crystal, symmetry, system, experiment, theory, remark, result
Pd4AuBi, P4/mmm, -, -, DFT (r2SCAN), -, volume 16.9 A^3/atom
HfTa3N6, No. 11, -, -, DFT (r2SCAN), -, bulk modulus 300 GPa
Ti6Ga2C, No. 123, -, -, DFT (r2SCAN), -, modulus of rigidity 81 GPa; Young's modulus of elasticity 204 GPa
FeTiSbO6, No. 102, -, -, spin-polarised G0W0@r2SCAN, -, energy separation from the CBM up to the lowest empty d state in one-shot GW on r2SCAN 0.00 eV
Li2HgGeSe4, No. 121, -, -, AFQMC on cohesion (against r2SCAN), -, cohesive energy correction ΔE_coh from AFQMC 0.09 eV per atom
scheelite-type CaMoO4, No. 88, -, bulk modulus 82 GPa (high-pressure X-ray diffraction), DFT (r2SCAN), -, bulk modulus 85 GPa
Cu2HgSiSeS3, Cm, -, -, DFT (r2SCAN), -, r2SCAN-calculated ε_inf 8.92
SrCeH4, No. 123, -, -, DFT (r2SCAN), the magnetic order is undecided, largest local moment 0.99 Bohr magnetons; volume magnetization μ_0M 0.19 T; Fermi-level spin polarization magnitude 28 %
MnCo8, No. 139, -, -, DFT (r2SCAN), -, magnetic moment per atom 2.00 Bohr magnetons per atom
Ta3Al2C, No. 213, -, -, DFT (r2SCAN), -, modulus of rigidity 134 GPa; Young's modulus of elasticity 334 GPa
Li6ZnCl8, Fm-3m, -, -, hybrid DFT (HSE06), -, calculated band gap 6.05 eV
Ti5CO2N2, No. 166, -, -, the RPA on the bulk modulus (on r2SCAN's orbitals), -, RPA bulk modulus 245 GPa
CuCdVO4, No. 63, -, -, DFT (r2SCAN), -, magnetic moment per atom 0.00 Bohr magnetons per atom
Mg8Pt2Sn, No. 12, -, -, DFT (r2SCAN), -, calculated band gap 0.00 eV
TbIrGe, Pnma, -, -, DFT (r2SCAN), -, formation energy from the elements -1.02 eV per atom
NaCr2S4, P2/m, "double counting: fixed, bands: r2scan, kelvin: 600", -, r2SCAN+DMFT at 600 K with a fixed double counting, -, "minimum of the magnetic-ion character at the VBM and at the CBM (DMFT, 0 if gapless or if the gap is set by a wide band) 0.00 %"
Fe7Ni5, No. 65, -, -, derived from the RPA on the volume (on r2SCAN's orbitals), -, density (RPA) 8.06 g cm⁻³
Ta2C, No. 60, -, -, DFT (r2SCAN), -, modulus of rigidity 146 GPa; Young's modulus of elasticity 373 GPa
K6SrBr8, No. 225, -, -, diffusion Monte Carlo on cohesion (with LDA's fixed nodes), -, DMC atomization energy per atom 3.343 eV per atom
Li2CaI4, No. 91, -, -, DFT (r2SCAN), -, bulk modulus 17 GPa
Fe13Zn3, Pm-3m, -, -, DFT (r2SCAN), -, volume 12.0 A^3/atom
Ti3Mo3B4(0 1 0), No. 38, -, -, DFT (r2SCAN), -, specific surface energy 3.35 J/m²
P3N3Br3F3, No. 36, -, -, derived from diffusion Monte Carlo on cohesion (with LDA's fixed nodes) and from the RPA on formation and cohesion (on r2SCAN's orbitals), -, cohesive energy missed by the RPA 0.20 eV per atom
Tl3Bi, No. 194, -, -, r2SCAN+rVV10, -, volume 30.7 A^3/atom